Computed values

PBE+D3(BJ) predicts that trigonal TiAsCl (P3m1) has an E_form of -0.91 eV atom⁻¹.
PBE predicts that TiVO4 (I-4m2) (-3% biaxial strain in the (110) plane) has a total magnetic moment per atom of 0.16 μB per atom.
LDA gives rhombohedral La2Ag4ZnAl (R-3m) a ρ of 8.029 g/cm3, a mean distance to the closest neighbouring atom of 2.787 Å, a unit-cell parameter a of 4.991 Å, a lattice parameter c of 23.05 Å and an avg. NN distance at the Al site (2 neighbors) of 2.674 Å.
LDA gives trigonal CdZn2Te3 (P3m1) (under uniaxial strain of -2% in the [1-100] direction) a cell volume per atom of 29.3 Å³/atom.
MACE-MPA-0 (machine-learned potential) gives AgCu4NiSn2 (Amm2) a lowest zone-centre optic mode frequency (negative when imaginary) of 61.35 cm⁻¹.
PET-OMAD-S (machine-learned potential) gives trigonal Pb2ZnSeTe2 (P3m1) (at 3 GPa) a cell volume per atom of 26.3 Å³/atom.
optB88-vdW gives orthorhombic MoReS3Se (Pmm2) (-0.8% isotropic strain within the (010) plane) a N(E) within ~0.4 eV of EF of 0.424 states/eV per atom.
Buckingham (force field) gives rutile TiO2 (P4_2/mnm) (under uniaxial strain of +0.75% in the [001] direction) a cell volume per atom of 10.2 Å³/atom. Measurements on unstrained TiO2 (P42/mnm) find a volume of 10.39 Å³/atom (300 K, diffraction).
PET-OMAD-S (machine-learned potential) gives rhombohedral PbCdSSe (R3m) (+1% isotropic strain within the (11-20) plane) a cell volume per atom of 24.1 Å³/atom.
rev-vdW-DF2 predicts that MnCl2 (C2/m) (+1.5% shear strain between [100] and [010]) has a total magnetic moment per atom of 0.00 μB per atom.
HSE03 predicts that trigonal Al4GaB7N12 (P3m1) has a theoretical band-gap energy of 3.83 eV.
PBEsol predicts that Ag5PS4Cl2 (Amm2) (+2% uniaxial strain along [001]) has a strain energy per atom of 0.628 meV per atom and a σ_uniaxial (tensile > 0) of 0.487 GPa.
SevenNet-0 (machine-learned potential) gives tetragonal NbMo2 (I4/mmm) (remark: without LO-TO splitting) a top zone-centre optical mode of 190 cm⁻¹.
MACE-MPA-0 (machine-learned potential) gives tetragonal Pb2BiNbO6 (P4/mmm) a cell volume per atom of 15.7 Å³/atom.
PBE predicts that Ta3SbO10 (Pm) (+0.75% uniaxial strain along [010]) has a me* of 0.63 m_0.
LAK gives monoclinic LiAgCuTe2 (C2/m) a N(E) within ~0.2 eV of EF of 0.307 states/eV per atom.